[PET-OMat-S (machine-learned potential)] Rh3Ga2Al2 in R-3m (remark: without LO-TO splitting): top optical phonon = 321 cm-1
[HSE06] thortveitite-type In2Ge2O7 in C2/m, substitutional Ru impurity at the In site (RuIn), 1-in-6 replacement: computed gap between filled and empty levels = 1.758 eV, net spin moment of the cell = 1 μB, largest spin moment on one atom = 0.736 μB
[r2SCAN] Pd4Cu5 in Immm, (010) surface, 8.0 Å film: work function = 4.63 eV
[optB88-vdW] Y2FePt3Si4 in C222, substitutional Lu impurity at the Y site (LuY), 1-in-6 replacement (remark: doubtful: it includes the strain energy of another functional's geometry): substitution energy = 0.43 eV
[r2SCAN+rVV10] La3FeAl3Si2(10-10) slab in P-62m, 6.1 Å thin film: surface energy = 1.17 J/m2
[r2SCAN] CoIn4 in R-3m: density of states within about 0.4 eV of the Fermi level = 0.438 states/eV per atom
[r2SCAN] delta-AuSn in P63/mmc, V substituting for Au, 1 in 16: substitution energy = 0.66 eV
[HSE06] Ir2Rh, (001) surface slab, approx. thickness 11 Å, Co instead of the outermost Rh (remark: doubtful): work function = 5.05 eV
[BEEF-vdW] Mn4Rh3AuSb4 in P-43m: energy of formation = -0.21 eV/atom
[HSE12] HfTa2NbC4 in Pmm2: density of states within about 0.4 eV of the Fermi level = 0.253 states/eV per atom
[vdW-DF-cx] Mg2ZnS2Se(110) slab in Cmc21, 18.0 Å thin film: electron affinity = 3.39 eV
[r2SCAN] Sr2CaZn9 in C2/m, (100) surface, 9.0 Å film: mean distance to the nearest neighbour = 2.710 Å, distance between the film's outermost nuclei = 8.064 Å, shortest distance between two atoms = 2.448 Å
[HSE06] MnRh2Al3(101) slab in P4/mmm, 11.2 Å thin film (remark: doubtful: it includes the strain energy of another functional's geometry): surface energy = 2.19 J/m2
[PBEsol] Ir2Ni3 in R-3m: lowest optical phonon at the zone centre (negative if imaginary) = 62.87 cm⁻¹
[HSE06] IrPdGe2 in Pmn21, (100) surface, 7.3 Å film: density of states within about 0.2 eV of the Fermi level = 0.358 states/eV per atom
[r2SCAN] Ag5Al in Cmmm, neutral Ag-site vacancy (VAg) (site 2 of 3), supercell size: 36 atoms, chemical potential limit: Ag-rich: defect formation energy = 0.78 eV
[HSE03] purple plague (AuAl2) in Fm-3m: density of states within about 0.4 eV of the Fermi level = 0.271 states/eV per atom
[HSEsol] ordered Mg0.4Cd0.6Te in Cm, substitutional vanadium impurity at the Cd site (site 1 of 2), 1-in-9 replacement: computed widest gap near the Fermi level = 1.527 eV, computed gap between filled and empty levels = 1.527 eV, net spin moment of the cell = 3 μB, largest spin moment on one atom = 2.637 μB; vs lab value: Mg0.4Cd0.6Te (alloy, F-43m): band gap = 2.35 eV (film, 5 K)
[r2SCAN] Ti4NbMo3C4 in R3m, neutral antisite Nb on the Mo sublattice (NbMo), supercell of 24 atoms: density of states within about 0.4 eV of the Fermi level = 0.736 states/eV per atom
[HSE06+BSE] Cs2CdTiO4 in I-4: binding energy of the lowest direct exciton = 0.790 eV, energy of the lowest bright exciton = 4.084 eV, onset of strong absorption (10 per μm) = 3.964 eV, reflectance at 589 nm = 10.30 %, refractive index at 589 nm = 1.945
[r2SCAN] VPt3S4Se4 in Pm, freestanding sheet, number of layers: 1 (remark: doubtful): electron affinity = 5.24 eV
[LDA] MgV2O6 in C2/m, neutral Mg-site vacancy (v(Mg)), 54-atom cell, chemical potentials of the pure elements (remark: doubtful: it includes the strain energy of another functional's geometry): defect formation energy = 9.92 eV
[vdW-DF-cx] Ti3Zr2C2N3(100) slab in C2/m, 17.9 Å thin film: density of states within about 0.2 eV of the Fermi level = 0.367 states/eV per atom
[PBEsol] Ta4CoSi in I422: density of states within about 0.4 eV of the Fermi level = 0.831 states/eV per atom